DFT results

compound, symmetry, case, functional, average volume per atom [Å3/atom], measured
Rb2Ca2SbBi, P4mm, -, rev-vdW-DF2, 42.0, -
orthorhombic NbPd2 intermetallic, "Immm, no. 71", -1% biaxial strain in the (100) plane, r²SCAN, 15.4, -
tetragonal LaGa6 intermetallic, "P4/mmm, no. 123", -, HSE06, 20.5, -
AlB2-type HfB2, P6/mmm, -, r2SCAN+D3(BJ)+SOC, 9.8, volume 9.90 Å³/atom (diffraction)